Computed values

PBE run on orthorhombic Co3NiSi8 (Cmmm), +4.5% strain applied along the [100] axis finished: electronic density of states near the Fermi level (within about 0.4 eV) = 0.290 states/eV per atom, energy relative to the unstrained structure = 16.24 meV per atom, uniaxial stress (tension positive) = 9.152 GPa
PET-OMAD-S (machine-learned potential) run on hcp Ru (P63/mmc), at 4 gigapascals finished: volume = 13.2 Å³ per atom [observed: Ru (P63/mmc) at ambient pressure: volume = 13.55 Å³/atom (diffraction)]
PET-MAD-S 1.6 (machine-learned potential) run on D022 Al3Zr (remark: without LO-TO splitting) finished: highest-frequency Γ mode without LO–TO splitting = 332 cm^-1
PET-MAD-S 1.6 (machine-learned potential) run on tetragonal Pd2Sn2TiZr (P-4m2) finished: lowest ω_opt(Γ) (< 0 if imaginary) = 97.64 cm^-1